Computed values

r²SCAN+U predicts that Co7GeF16 in Pm, monoclinic has a maximum on-site magnetic moment of 2.65 Bohr magnetons, a μ_0M_s of 0.12 T and an energy advantage of parallel spin alignment over the best alternative arrangement of -12 meV per magnetic atom.

HSE06 with spin-orbit coupling where it matters, averaged at 300 K, over all directions gives Ga3PSe3 in C222_1, orthorhombic (carriers: holes) an average hole effective mass (HSE06) of 0.65 m0.

r²SCAN predicts that the (401) Mg2Ga2Al4O11 surface in C2/m, monoclinic has a γ_surf of 1.07 J/m2.

r²SCAN gives Li15GdCO7 in Cm, monoclinic (remark: the magnetic order is undecided) a maximum on-site magnetic moment of 6.86 Bohr magnetons, a μ_0M_s of 0.36 T and an energy advantage of parallel spin alignment over the best alternative arrangement of 0.0 meV per magnetic atom.

r²SCAN predicts that La2Ni3 in Cmcm has an average volume per atom of 20.6 Å³ per atom. In experiments on La2Ni3 (Cmce), the volume is 19.68 Å³/atom (diffraction).

r²SCAN+rVV10 predicts that Hf4ZnBi2 in I4/mmm, tetragonal has a formation enthalpy of -0.19 eV per atom.

r²SCAN gives Li2Ca9BiNi4Si8O32 in P1, triclinic a theoretical E_g of 0.34 eV.

r²SCAN+rVV10 gives the (310) surface of Zn3AsTe2 in Cmc21 a γ_surf of 0.43 J/m2.

r²SCAN+rVV10 predicts that YNb4Se8 in P63/mmc has a theoretical E_g of 0.00 eV.

r²SCAN+U+rVV10 gives copper metagermanate in P-62m, hexagonal a magnetization M of 0.00 μ_B/atom.

r²SCAN+rVV10 gives Zr2O2SeS in P4mm a formation enthalpy of -2.74 eV per atom.

r²SCAN gives ZrAl12 in R-3, rhombohedral a crystal density of 3.20 g/cc, an energy above the convex hull of competing phases of 76 meV per atom, an E_coh of 3.84 eV per atom and a DOS at the Fermi level of 0.44 per eV per atom.